Calculated properties

Formula & Symmetry & Method & Mean atomic volume [Å^3/atom] & experiment \\
\hline
PdSbTe & P2$_{1}$3, cubic & DFT-r2SCAN & 24.1 & volume = 23.27 Å³/atom (diffraction) \\